When monoclinic AlIn3N4 in C2/m is calculated with WC, the calculated Eg^dir is 0.733 eV.
We ran LDA on hexagonal H3O9P3Sc2 in P6_3/m (under biaxial strain of -1.5% in the (0001) plane) and found that its calculated Eg^dir is 4.554 eV.
As measured, unstrained Ta2O5 (Amm2) has a band gap of 4.0 eV (powder, diffuse reflectance). When Ta2O5 in Cmmm (+2.25% biaxial strain in the (001) plane) is calculated with revPBE, the calculated Eg^dir is 2.850 eV.
We ran PBEsol on Ge3Si3N8 in Cc and found that its calculated Eg^dir is 3.327 eV.
When HfSnSi2O8 in I-4m2 is calculated with PBE, the calculated Eg^dir is 2.627 eV.
When monoclinic Au3RbS2 in C2/m is calculated with HSE06@PBE, the calculated Eg^dir is 2.378 eV.
We ran PBE+D3(BJ) on monoclinic S3SbSc in Cm (1 GPa) and found that its calculated Eg^dir is 0.761 eV.
In the lab, unstrained BaO3Zr (cubic perovskite, Pm-3m) shows a smallest direct gap of 4.89 eV (UV-visible transmittance). We ran GW (G0W0 from PBE) on cubic BaO3Zr (+2.4% biaxial strain in (110), no Poisson relaxation) and found that its calculated Eg^dir is 4.523 eV.